[PBE+U] CsSrFeO3 (Cmce): largest on-site spin moment = 4.110 μ_B
[PBE+U] Li2Fe3TaO8 (C2/m): largest on-site spin moment = 4.280 μ_B
[HSE06] AlV2O4 (Fd-3m), started as Imma (remark: not the ground state; doubtful: the cell's symmetry or starting geometry may have kept it from a lower structure): largest on-site spin moment = 2.240 μ_B
[r²SCAN] monoclinic FeMn2SO7 (Cm, no. 8): largest on-site spin moment = 4.270 μ_B
[PBE] cubic K2NaCrF6 (Fm-3m, no. 225): largest on-site spin moment = 2.801 μ_B
[r²SCAN] tetragonal RbKCo2F6 (P4/mmm, no. 123): largest on-site spin moment = 2.730 μ_B
[PBE+U] trigonal Tl5HgVO6 (P-31c, no. 163): largest on-site spin moment = 0.000 μ_B
[SCAN] spinel ZnCr2Se4: largest on-site spin moment = 2.833 μ_B [experimental value: ordered moment 3.04 μB (for Cr, 1.5 K, powder neutron diffraction)]
[PBE+U] orthorhombic Gd3Pd4Si4 (Immm, no. 71): largest on-site spin moment = 6.950 μ_B
[HSE06] vanadium disulfide (VS2), atomically thin sheet: largest on-site spin moment = 1.048 μ_B
[PBE] orthorhombic MnFe2Co3 (Cmmm, no. 65): largest on-site spin moment = 2.975 μ_B
[r²SCAN] monoclinic SrYFe4O7 (C2, no. 5): largest on-site spin moment = 3.700 μ_B
[PBE+U] cubic Cd3Cr4O6F6 (I-43m, no. 217): largest on-site spin moment = 3.060 μ_B
[PBE+U] monoclinic Cu2CoF5 (C2/c, no. 15): largest on-site spin moment = 2.790 μ_B
[PBE+U] orthorhombic Eu2Ge5N8 (Pmn21, no. 31): largest on-site spin moment = 6.740 μ_B
[PBE+U] H2CoSeO5 (C2/c), -3% biaxial strain in the (001) plane: largest on-site spin moment = 2.715 μ_B
[r²SCAN] monoclinic AgNiW2O8 (C2/c, no. 15): largest on-site spin moment = 1.690 μ_B
[HSEsol] BiFeO3 (R3c) (remark: not the ground state): largest on-site spin moment = 3.998 μ_B [experimental value: ordered moment 3.9 μB (for Fe, give or take 0.2, including the spin that spreads onto neighbouring oxygen, at 5 K, by inelastic neutron scattering, on a single crystal)]
[RPBE] nickel (Ni), spins alternating (001) planes: largest on-site spin moment = 0.168 μ_B, unscreened plasma energy averaged over polarisation directions = 5.776 eV, ab-plane unscreened plasma frequency = 5.761 eV, bare c-axis plasma frequency ω_p,c = 5.805 eV, ρ_0λ averaged over transport directions = 3.654 10⁻¹⁶ Ω m², basal-plane resistivity scaling figure of merit (ρ_0λ) = 3.651 10⁻¹⁶ Ω m² [experimental value: Ni (Fm-3m): ordered moment 0.62 μB (for Ni, neutron scattering), plasma energy 4.9 eV, plasma energy 4.88 eV (Drude fit by eye to infrared optical constants), product of resistivity and mean free path 18.3 10⁻¹⁶ Ω m² (film, 295 K, by Fuchs' model, Fuchs-Sondheimer fit of resistivity against thickness)]
[PBE] orthorhombic TiV3O8 (Imm2, no. 44): largest on-site spin moment = 1.064 μ_B
[LDA+U] NiClI, sheet, -1.2% biaxial strain in its plane (remark: doubtful): largest on-site spin moment = 1.518 μ_B
[r²SCAN] Cd2FeV2O8 (Cmce): largest on-site spin moment = 3.650 μ_B
[r²SCAN] rhombohedral SrNiCr3O8 (R-3m, no. 166): largest on-site spin moment = 2.290 μ_B
[PBEsol] monoclinic HfVSe4 (P2/m, no. 10), +1.5% biaxial strain in the (100) plane: largest on-site spin moment = 1.588 μ_B
[PBE+U] rhombohedral LiRh3Co2O8 (R3m, no. 160): largest on-site spin moment = 2.640 μ_B
[PBE] LaYV8B2 (P6/mmm): largest on-site spin moment = 0.000 μ_B
[PBE+U] monoclinic Ca6Y2Cr4O15 (C2, no. 5): largest on-site spin moment = 2.920 μ_B
[PBE] rhombohedral ReAg2Cl6 (R-3, no. 148), -2.4% biaxial strain in the (0001) plane: largest on-site spin moment = 1.717 μ_B
[r²SCAN] monoclinic VCuBr2F (P2/m, no. 10): largest on-site spin moment = 2.661 μ_B
[PBE+U] tetragonal Na2MnTiF8 (I-4, no. 82): largest on-site spin moment = 4.650 μ_B
[HSE03] hexagonal Co3Zn2O8 (P63mc, no. 186), +1% biaxial strain in the (0001) plane: largest on-site spin moment = 0.825 μ_B
[LDA] NiV2O6 (C2/m): largest on-site spin moment = 1.413 μ_B